Computed values

## Mo2S3Se [P3m1], -0.5% strain applied along the [11-20] axis
PET-MAD-S 1.6+D3(BJ) (machine-learned potential) results
mean atomic volume: 18.4 Å3/atom

## Bi2ClSb [R-3m]
PBEsol results
mean atomic volume: 28.1 Å3/atom

## AsGaIn3Sb3 [Pmm2], -0.8% strain applied along the [010] axis
PBEsol results
mean atomic volume: 31.4 Å3/atom

## Cu2Ga2S3Se [C2], C2 atomic arrangement with 42% mixed pairs
PBEsol results
mean atomic volume: 19.0 Å3/atom

## CaHgO3Zn [Cm], under an applied pressure of 8 GPa
PET-OMat-S (machine-learned potential) results
mean atomic volume: 12.8 Å3/atom

## L12 AlZr3
AM05 results
mean atomic volume: 20.3 Å3/atom
experiment: volume 21.18 Å³/atom (diffraction)

## B11 TiAg [P4/nmm]
PBEsol results
mean atomic volume: 16.4 Å3/atom
experiment: TiAg (P4/mmm): volume 17.17 Å³/atom (diffraction)

## calcium selenogallate [I-4]
r2SCAN results
mean atomic volume: 26.7 Å3/atom
experiment: CaGa2Se4 (Fddd): volume 25.00 Å³/atom (diffraction)

## AlMo3Nb3Pt [R3]
PW91 results
mean atomic volume: 16.5 Å3/atom

## CrN2Ti [P4/mmm], -2.4% biaxial strain parallel to (110)
PBEsol results
mean atomic volume: 8.6 Å3/atom

## layered lithium niobite
PBE results
mean atomic volume: 9.7 Å3/atom
experiment: volume 9.66 Å³/atom (diffraction)

## CuZr [R-3m]
PBE results
mean atomic volume: 18.4 Å3/atom

## Li2NbO6Ta [R3]
PBE results
mean atomic volume: 10.9 Å3/atom

## N11Na3V6 [P4bm]
PET-OMat-S (machine-learned potential) results
mean atomic volume: 14.3 Å3/atom

## fluorite-type AuIn2
MACE-MPA-0 (machine-learned potential) results
mean atomic volume: 25.0 Å3/atom
experiment: volume 22.91 Å³/atom (diffraction)

## WMoSeTe3 [Pm], -1% biaxial strain in the (001) plane
PBE+D3(BJ) results
mean atomic volume: 23.3 Å3/atom